CoIrRuTa (space group Pmmm) was studied in revPBE, where its D(E) averaged from about 0.2 eV below to about 0.2 eV above E_F equals 0.848 states/eV per atom and its Fermi velocity averaged over the Fermi surface equals 3.850 10⁵ m/s.

Within r2SCAN+rVV10, CdPbSe2 (space group P-6m2) is found to have a ρ_calc of 5.736 g/cc, a mean nearest-neighbor separation of 2.694 Å, a lattice parameter along the a axis of 4.282 Å, a lattice constant c of 17.41 Å and an average distance from the Pb site to its 3 nearest neighbors of 2.841 Å.

Within PBE, PbGe3Si2N8 (space group Pm) is found to have a calculated band gap E_g of 1.18 eV.

CaAgGaSb2 (space group P3m1) (+2% biaxial strain in the (0001) plane, other dimensions held) was studied in LDA, where its D(E) averaged from about 0.2 eV below to about 0.2 eV above E_F equals 0.296 states/eV per atom.

GeO6Si2 (space group C222) (+2% uniaxial strain along [100]) was studied in PBE, where its electron effective mass equals 0.54 m_0.

Within PBE+U, O4TaV (space group Cmc2_1) is found to have a net magnetic moment μ of 0.00 Bohr magnetons per atom.

LaPd2Ga3 (space group P6/mmm) was studied in PBEsol, where its lattice parameter along the a axis equals 5.393 Å, its lattice constant c equals 4.267 Å, its ρ_calc equals 8.667 g/cc and its mean nearest-neighbor separation equals 2.720 Å. As measured, LaPd2Ga3 (P6/mmm) has a = 5.444, c = 4.276 Å (diffraction).

Ba2Fe3LaO9 (space group P-3m1) was studied in SCAN, where its D(E) averaged from about 0.4 eV below to about 0.4 eV above E_F equals 0.223 states/eV per atom, its spin polarization near the Fermi level equals -12.61 % and its highest spin magnetic moment among all atomic sites equals 3.429 μB.

Within PBEsol, R8 germanium (space group R-3) is found to have a ρ_calc of 5.892 g/cc, a mean nearest-neighbor separation of 2.479 Å, a lattice parameter along the a axis of 9.847 Å, a lattice constant c of 5.850 Å and a minimum nearest-neighbour distance for Ge of 2.479 Å. In experiments on Ge (diamond cubic, Fd-3m), the density is 5.323 g/cm³ (293 K).

strontium zirconium trioxide (space group Pm-3m) (on the lattice of SrTiO3) was studied in revPBE, where its orientationally averaged effective hole mass (harmonic average) equals 1.138 m_0.

Within GLLB-SC, InNaTe2 (space group I4/mcm) (at 2 GPa) is found to have an electron effective mass of 0.24 m_0.

Within PBE, rock-salt hafnium monoboride (remark: without LO-TO splitting) is found to have a highest phonon wavenumber at q = 0 (without LO–TO splitting) of 452 cm-1.

Within PBE, a sheet of BiAsSe2Te (remark: doubtful) is found to have an ionization potential of 5.61 eV.

Within RPBE, MnP-type CrP (space group Pnma) (-3% biaxial strain in the (100) plane) is found to have a D(E) averaged from about 0.2 eV below to about 0.2 eV above E_F of 0.815 states/eV per atom, a strain energy per atom of 25.33 meV/atom and an average in-plane stress (tensile positive) of -11.46 GPa.

Within LDA, α-tungsten monoboride (-3% biaxial strain in the (001) plane) is found to have a lattice strain perpendicular to the (001) planes of 2.894 %.

A nanosheet of arsenious oxide was studied in SevenNet-0+D3(BJ) (machine-learned potential), where its lowest Γ-point phonon frequency excluding acoustic modes (imaginary reported as negative) equals 51.47 cm-1.

Within PBEsol, Ga2InN3 (space group R3) (+1.6% uniaxial strain along [0001], other dimensions held) is found to have an orientationally averaged effective hole mass (harmonic average) of 0.251 m_0, a strain energy per atom of 3.020 meV/atom and a uniaxial normal stress (compression negative) of 4.940 GPa.

La2FeScO6 (space group P4/mmm) was studied in CHGNet 0.3.0 (machine-learned potential), where its compression modulus equals 168 GPa.

AgCdLi2 (space group F-43m) was studied in PBEsol, where its calculated band gap E_g equals 0.00 eV.

Ta (space group Im-3m) was studied in PBE, where its D(E) averaged from about 0.2 eV below to about 0.2 eV above E_F equals 1.302 states/eV per atom and its Fermi velocity averaged over the Fermi surface equals 6.114 10⁵ m/s.

Within rev-vdW-DF2, Al3B5N8 (space group Pmm2) (at 6 GPa) is found to have a lattice parameter along the a axis of 5.422 Å, a b of 5.621 Å, a lattice constant c of 4.809 Å, a ρ_calc of 2.800 g/cc, a mean nearest-neighbor separation of 1.512 Å and a minimum first-shell coordination distance d_min of B of 1.379 Å.

ordered Cd0.5Zn0.5Se (space group P3m1) was studied in HSE06, where its calculated band gap E_g equals 1.32 eV. In experiments on Cd0.5Zn0.5Se (alloy, F-43m), the band gap is 2.1 eV (experimental value quoted from Adachi's 2009 compilation).

Sb2Te3 (space group Pnma) was studied in SevenNet-l3i5+D3(BJ) (machine-learned potential), where its enthalpy of formation equals -0.09 eV per atom. As measured, Sb2Te3 (rhombohedral, R-3m) has a formation enthalpy of -56.5 kJ/mol (298 K).

Within MS2, NaTl (space group Fd-3m) is found to have a D(E) averaged from about 0.2 eV below to about 0.2 eV above E_F of 0.367 states/eV per atom and a Fermi velocity averaged over the Fermi surface of 6.760 10⁵ m/s.

Within PET-OMAD-S+D3(BJ) (machine-learned potential), AlGa3In2Sb6 (space group P3m1) (remark: without LO-TO splitting) is found to have a highest phonon wavenumber at q = 0 (without LO–TO splitting) of 325 cm-1.

ordered Ga1.5Al0.5O3 (space group Cm) (+4.5% shear strain between [100] and [010]) was studied in PBEsol, where its electron effective mass equals 0.26 m_0.

Within PBE, AgPdSn8 (space group C222) is found to have an average volume per atom of 26.3 Å³/atom.

CaCl2-type calcium dibromide was studied in PBE+SOC, where its electron effective mass equals 0.81 m_0.

LiNaNb2O6 (space group R3) (+2.25% shear strain between [0001] and [1-100]) was studied in HSE06@PBE, where its calculated minimum direct energy gap equals 5.054 eV.

Within rev-vdW-DF2, Cu3GeO4 (space group Cm) is found to have a D(E) averaged from about 0.2 eV below to about 0.2 eV above E_F of 0.532 states/eV per atom.

Within LDA, KBBF (KBe2BO3F2) (space group R32) (-2.25% biaxial strain in the (0001) plane, other dimensions held) is found to have an electron effective mass of 0.58 m_0.

Within PBE, α-titanium (-0.8% biaxial strain in the (10-10) plane) is found to have a calculated band gap E_g of 0.00 eV. When unstrained Ti (P63/mmc) is measured, the band gap is 0 eV (a metal, no gap).